beta-trisilicon tetranitride, temperature: 300, grain: 1 by HSE06 => HSE06 lattice thermal conductivity κ_lat in the c direction at 300 K from the phonon Boltzmann equation 325.25 W/mK; vs measured: thermal conductivity 180 W/(m K) (along c, 300 K)
CdGaSbTe [Pmn21], temperature: 300 by HSE06 => HSE06 lattice thermal conductivity κ_lat in the c direction at 300 K from the phonon Boltzmann equation 6.23 W/mK
MgAl2GeN4 [I-42m], temperature: 300 by HSE06 => HSE06 lattice thermal conductivity κ_lat in the c direction at 300 K from the phonon Boltzmann equation 90.48 W/mK
Ba2Sc2O5 [Pbam], temperature: 300 by HSE06 => HSE06 lattice thermal conductivity κ_lat in the c direction at 300 K from the phonon Boltzmann equation 3.54 W/mK
CuGaSeS [Pmm2], temperature: 300 by HSE06 => HSE06 lattice thermal conductivity κ_lat in the c direction at 300 K from the phonon Boltzmann equation 7.26 W/mK
zinc-blende cadmium(II) selenide, temperature: 300 by HSE06 => HSE06 lattice thermal conductivity κ_lat in the c direction at 300 K from the phonon Boltzmann equation 10.28 W/mK; vs measured: CdSe (hexagonal, P63mc): thermal conductivity 6.9 W/(m K) (single crystal, along c)
SrCa3O4 [Pm-3m], temperature: 300 by HSE06 => HSE06 lattice thermal conductivity κ_lat in the c direction at 300 K from the phonon Boltzmann equation 10.50 W/mK
AgCuHgSnS4 [I-4], temperature: 300 by HSE06 => HSE06 lattice thermal conductivity κ_lat in the c direction at 300 K from the phonon Boltzmann equation 1.28 W/mK
LaSc3Te6 [P21/m], temperature: 300 by HSE06 => HSE06 lattice thermal conductivity κ_lat in the c direction at 300 K from the phonon Boltzmann equation 1.59 W/mK
sulvanite Cu3VS4 [P-43m], temperature: 300 by HSE06 => HSE06 lattice thermal conductivity κ_lat in the c direction at 300 K from the phonon Boltzmann equation 7.73 W/mK
GaTiO3 [P-3], temperature: 300 by HSE06 => HSE06 lattice thermal conductivity κ_lat in the c direction at 300 K from the phonon Boltzmann equation 11.21 W/mK
calcium pyroniobate [P-1], temperature: 300 by HSE06 => HSE06 lattice thermal conductivity κ_lat in the c direction at 300 K from the phonon Boltzmann equation 2.00 W/mK
MgTa2O6 [P42/mnm], temperature: 300 by HSE06 => HSE06 lattice thermal conductivity κ_lat in the c direction at 300 K from the phonon Boltzmann equation 6.10 W/mK
chalcopyrite AGS, temperature: 300 by HSE06 => HSE06 lattice thermal conductivity κ_lat in the c direction at 300 K from the phonon Boltzmann equation 1.37 W/mK; vs measured: thermal conductivity 1.4 W/(m K) (along c, 300 K)
BiRhTe [P213], temperature: 300 by HSE06 => HSE06 lattice thermal conductivity κ_lat in the c direction at 300 K from the phonon Boltzmann equation 11.74 W/mK
Cu2ZnSnS4 [I-4], temperature: 300 by HSE06 => HSE06 lattice thermal conductivity κ_lat in the c direction at 300 K from the phonon Boltzmann equation 9.04 W/mK; vs measured: thermal conductivity 4.72 W/(m K) (300 K)